B1 RbI: theory against experiment

### Density
| source | value | notes |
|---|---|---|
| rev-vdW-DF2 | 3.6 g/cm³ | calculated |
| DFT-r2SCAN | 3.476 g/cm³ | calculated |
| DFT-PBEsol | 3.626 g/cm³ | calculated |
| DFT-HSE06 | 3.41 g/cm³ | calculated |
| DFT-PBE | 3.354 g/cm³ | calculated |
| HSEsol | 3.62 g/cm³ | calculated |
| r2SCAN+rVV10 | 3.62 g/cm³ | calculated |
| measured | 3.55 g/cm³ | cubic, 298 K |
| measured | 3.48 g/cm³ | - |
| measured | 3.577 g/cm³ | single crystal, 240 K |
| measured | 3.564 g/cm³ | NaCl structure |

### Band gap
| source | value | notes |
|---|---|---|
| G₀W₀@PBE, on the r2SCAN+rVV10 structure | 6.20 eV | calculated |
| DFT-r2SCAN | 4.44 eV | calculated |
| DFT-PBEsol | 3.79 eV | calculated |
| PBEsol+D3 | 3.95 eV | calculated |
| G₀W₀@r2SCAN, on the r2SCAN+rVV10 structure | 6.51 eV | calculated |
| rev-vdW-DF2 | 3.72 eV | calculated |
| mBJ | 5.84 eV | calculated |
| LAK, on the r2SCAN+rVV10 structure | 4.39 eV | calculated |
| GW (G₀W₀@r2SCAN) | 6.51 eV | calculated |
| PBE0 | 5.49 eV | calculated |
| DFT-PBE | 3.77 eV | calculated |
| GW (G₀W₀@LDA) | 5.87 eV | calculated |
| GW (G₀W₀@PBE) | 5.99 eV | calculated |
| DFT-HSE06 | 4.84 eV | calculated |
| measured | 6.1 eV | rocksalt |
| measured | 6.15 eV | NaCl structure |
| measured | 6.2 eV | at an uncertain temperature |
| measured | 6.37 eV | - |

### Poisson's ratio
| source | value | notes |
|---|---|---|
| DFT-r2SCAN | 0.286 | calculated |
| r2SCAN0 | 0.285 | calculated |
| revPBE+D3 | 0.294 | calculated |
| rVV10 | 0.309 | calculated |
| DFT-PBE | 0.28 | calculated |
| DFT-PBEsol | 0.294 | calculated |
| DFT (LDA) | 0.314 | calculated |
| PBE0 | 0.279 | calculated |
| BEEF-vdW | 0.273 | calculated |
| MS2 | 0.286 | calculated |
| vdW-DF2 | 0.292 | calculated |
| DFT-HSE06 | 0.28 | calculated |
| rSCAN | 0.278 | calculated |
| RPBE | 0.261 | calculated |
| measured | 0.303 | rock salt, 298 K, Hill average of measured single-crystal constants, ultrasonic pulse |
| measured | 0.304 | NaCl structure, polycrystal, 298 K, Voigt-Reuss-Hill average of single-crystal constants, from single-crystal elastic constants |
| measured | 0.31 | polycrystal, 298 K |
| measured | 0.309 | 298.15 K |

### Pressure slope of the gap
| source | value | notes |
|---|---|---|
| r2SCAN+rVV10 | 191 meV/GPa | calculated |
| measured | 197 meV/GPa | NaCl structure, from shift of lowest exciton absorption peak, up to 3 kbar, UV absorption under pressure |

### Young's modulus
| source | value | notes |
|---|---|---|
| DFT-PBEsol | 13.68 GPa | calculated |
| B3LYP | 12.4 GPa | calculated |
| r2SCAN0 | 14.3 GPa | calculated |
| DFT (LDA) | 16.52 GPa | calculated |
| rSCAN | 14.17 GPa | calculated |
| PET-OMAD-S (machine-learned potential) | 12.95 GPa | calculated |
| DFT-HSE06 | 13 GPa | calculated |
| DFT-r2SCAN | 14.19 GPa | calculated |
| AM05 | 12 GPa | calculated |
| RPBE | 10.3 GPa | calculated |
| DFT-PBE | 12.39 GPa | calculated |
| optB88-vdW | 15 GPa | calculated |
| PBE0 | 13 GPa | calculated |
| BLYP | 11.4 GPa | calculated |
| measured | 13 GPa | polycrystal, 298 K |
| measured | 13.04 GPa | NaCl structure, polycrystal, 298 K, Voigt-Reuss-Hill average of single-crystal constants, from single-crystal elastic constants |

### Volume
| source | value | notes |
|---|---|---|
| HSE06+D3 | 46.86 Å³/atom | calculated |
| r2SCAN0 | 50.35 Å³/atom | calculated |
| revPBE+D3 | 50.29 Å³/atom | calculated |
| DFT-HSE06 | 51.66 Å³/atom | calculated |
| PBE0 | 51.59 Å³/atom | calculated |
| DFT (LDA) | 44.84 Å³/atom | calculated |
| DFT-PBEsol | 48.61 Å³/atom | calculated |
| PBEsol+D3 | 47.56 Å³/atom | calculated |
| DFT-r2SCAN | 50.73 Å³/atom | calculated |
| r2SCAN+D4 | 49.85 Å³/atom | calculated |
| revPBE+D3(BJ) | 50.59 Å³/atom | calculated |
| PET-MAD (a learned potential that was trained on r2SCAN), at its own relaxed structure and not DFT's | 50.52 Å³/atom | calculated |
| DFT-PBE | 52.52 Å³/atom | calculated |
| revPBE | 57.33 Å³/atom | calculated |
| measured | 49.21 Å³/atom | diffraction |
| measured | 49.47 Å³/atom | diffraction |

### Grüneisen parameter at 300 K
| source | value | notes |
|---|---|---|
| DFT-PBEsol | 1.625 | calculated |
| PET-OMAD-S (machine-learned potential) | 1.673 | calculated |
| DFT (LDA) | 1.517 | calculated |
| DFT-PBE | 1.665 | calculated |
| DFT-r2SCAN | 1.588 | calculated |
| measured | 1.5 | expansion |
| measured | 1.51 | 300 K |
| measured | 1.41 | 298.15 K, thermodynamic |
| measured | 1.447 | rock salt, single crystal, 300 K |

### LO phonon
| source | value | notes |
|---|---|---|
| PBE0 | 97.1 cm⁻¹ | calculated |
| B3LYP | 92.9 cm⁻¹ | calculated |
| BLYP | 88.9 cm⁻¹ | calculated |
| DFT-r2SCAN | 101 cm⁻¹ | calculated |
| RPBE | 86.3 cm⁻¹ | calculated |
| HSE06+D3 | 110 cm⁻¹ | calculated |
| DFT-PBEsol | 100 cm⁻¹ | calculated |
| DFT-HSE06 | 97 cm⁻¹ | calculated |
| DFT-PBE | 94.2 cm⁻¹ | calculated |
| r2SCAN+D4 | 103 cm⁻¹ | calculated |
| revPBE | 86.9 cm⁻¹ | calculated |
| DFT (LDA) | 109 cm⁻¹ | calculated |
| r2SCAN0 | 102 cm⁻¹ | calculated |
| HSEsol | 102 cm⁻¹ | calculated |
| measured | 103 cm⁻¹ | infrared reflectivity oscillator fit |
| measured | 105 cm⁻¹ | NaCl structure, 80 K, inelastic neutron scattering |
| measured | 101 cm⁻¹ | - |
| measured | 106 cm⁻¹ | at 77 or 295 K |

### C44
| source | value | notes |
|---|---|---|
| r2SCANh | 3 GPa | calculated |
| DFT-PBEsol | 2.78 GPa | calculated |
| revPBE | 3.1 GPa | calculated |
| DFT (LDA) | 2.65 GPa | calculated |
| B3LYP | 3.3 GPa | calculated |
| DFT-PBE | 3.01 GPa | calculated |
| HSE06+D3 | 2.3 GPa | calculated |
| rev-vdW-DF2 | 2.7 GPa | calculated |
| DFT-HSE06 | 3.1 GPa | calculated |
| revTPSS | 2.9 GPa | calculated |
| vdW-DF-cx | 2.5 GPa | calculated |
| PBE0 | 3.1 GPa | calculated |
| DFT-r2SCAN | 2.98 GPa | calculated |
| revPBE+D3 | 2.1 GPa | calculated |
| measured | 2.78 GPa | NaCl structure, single crystal, 298 K, adiabatic, ultrasonic |
| measured | 2.81 GPa | single crystal, 240 K |
| measured | 2.9 GPa | rocksalt, low-temperature limit |
| measured | 2.87 GPa | single crystal, 300 K |

### Thermal expansion at 300 K
| source | value | notes |
|---|---|---|
| DFT-PBEsol | 41.64 10⁻⁶/K | calculated |
| DFT (LDA) | 31.48 10⁻⁶/K | calculated |
| DFT-PBE | 46.29 10⁻⁶/K | calculated |
| PET-OMAD-S (machine-learned potential) | 43.88 10⁻⁶/K | calculated |
| DFT-r2SCAN | 38.83 10⁻⁶/K | calculated |
| measured | 39 10⁻⁶/K | rocksalt, 293 K |
| measured | 39.7 10⁻⁶/K | NaCl structure, 298 K, X-ray camera |